Task: estimate the HSE06 result for MgLa₃S [Pmmm, No. 47].
Answer: heat of formation -0.86 eV/atom

Task: estimate the PBEsol result for Ru3Ge [Fm-3m].
Answer: lowest optical phonon frequency at Γ (imaginary shown as negative) 101.0 cm^-1

Q: What does PET-OMat-S (machine-learned potential) give for Cs₂KTiF₆ [Fm3̄m, No. 225] ((111) plane strained biaxially by -1.5%)?
A: The strain energy is 1.286 meV per atom and the half-trace of the in-plane stress tensor (compression negative) is -0.722 GPa.

Q: What does r2SCAN give for SnSi₅ [Fmm2, No. 42] (remark: doubtful: the gap is so narrow that the bands may be inverted)?
A: The electron band mass is 0.19 mₑ.

Task: estimate the PBEsol result for a sheet of SnS2.
Answer: in-plane ⟨Y2D⟩ 70.77 N/m

Q: What does PBEsol give for Mg₂BeZn₂Te₅ [I4̄m2, No. 119] (uniaxial ε_[110] = -2.4%, ε⊥ = 0)?
A: The strain energy is 3.719 meV per atom and the σ_uniaxial (tensile > 0) is -1.531 GPa.

Q: What does SevenNet-l3i5 (machine-learned potential) give for NiCu₂In₃ [P3m1, No. 156]?
A: The mean atomic volume is 18.8 Å^3/atom.

Task: estimate the PBEsol result for NiMo₇ [P4/mmm, No. 123] (keeping the TiMo₇ lattice).
Answer: average DOS within approximately ±0.2 eV of the Fermi level 0.894 states/eV per atom

Q: What does r2SCAN give for Sr₂CaMgCu₄P₄ [C2/m, No. 12]?
A: The average DOS within approximately ±0.4 eV of the Fermi level is 0.103 states/eV per atom.

Q: What does MACE-MPA-0 (machine-learned potential) give for Hg4MgSe2Te3 [R3m] (remark: without LO-TO splitting)?
A: The highest-frequency Γ mode without LO–TO splitting is 226 cm^-1.

Task: estimate the r2SCAN result for MgIrRuMnC [Pmmm, No. 47] (remark: not the ground state).
Answer: magnetization M 0.77 μ_B/atom

Q: What does PBEsol give for Ta₅Nb [P3̄m1, No. 164] (uniaxial [0001] strain of +0.75%)?
A: The average DOS within approximately ±0.2 eV of the Fermi level is 1.282 states/eV per atom, the strain energy is 0.537 meV per atom and the σ_uniaxial (tensile > 0) is 1.408 GPa.

Q: What does r²SCAN+SOC give for CaNbS₃ [Pm3̄m, No. 221]?
A: The mean atomic volume is 22.2 Å^3/atom.

Q: What does PBEsol give for CoNiCuAl2 [P3m1] (at 9 GPa)?
A: The average DOS within approximately ±0.2 eV of the Fermi level is 0.540 states/eV per atom.

Q: What does HSE06 give for Mg2PbZnSe4 [Pm]?
A: The mean atomic volume is 27.5 Å^3/atom.

Task: estimate the PBEsol+DMFT result for Zr₃Ni₃Al₂Ga [Amm2, No. 38].
Answer: max. long-lived d moment (PM state) 0.064 μ_B, maximum short-time (τ = 0) d-shell moment 1.046 μ_B and quasiparticle mass enhancement 1/Z 1.087

Task: estimate the r²SCAN+rVV10 result for C10H4Cl5NO2S [P-1] (-2% uniaxial strain along [001]).
Answer: electron band mass 4.28 mₑ

Task: estimate the r2SCAN result for Na2VS2F [C2/m].
Answer: magnetization M 0.00 μ_B/atom

Q: What does HSE06 give for Ag3AuHg2O8 [P-1] (+2% uniaxial strain along [100], other dimensions held)?
A: The computed minimum direct energy gap is 2.040 eV, the strain energy is 2.037 meV per atom and the σ_uniaxial (tensile > 0) is 2.936 GPa.

Task: estimate the HSE06 result for Sc₅GaN₆ [C2/m, No. 12] ((001) plane strained biaxially by +1%) (remark: doubtful).
Answer: electron band mass 0.32 mₑ

Task: estimate the mBEEF result for FeNiSi [P6₃/mmc, No. 194].
Answer: magnetization M 0.82 μ_B/atom

Q: What does SCAN+rVV10 give for TiWS₂Se₂ [P3̄m1, No. 164]?
A: The mean atomic volume is 19.5 Å^3/atom.

As measured, C4H6N2S2Sn (Pmmn) at ambient pressure has a volume of 13.92 Å³/atom (174 K, diffraction).
Task: estimate the HSE06+D3 result for C₄H₆N₂S₂Sn [Pmmn, No. 59] (at a pressure of 1 GPa).
Answer: mean atomic volume 13.1 Å^3/atom

Q: What does rev-vdW-DF2 give for InAl2N2Sb [P3m1]?
A: The average DOS within approximately ±0.2 eV of the Fermi level is 0.251 states/eV per atom.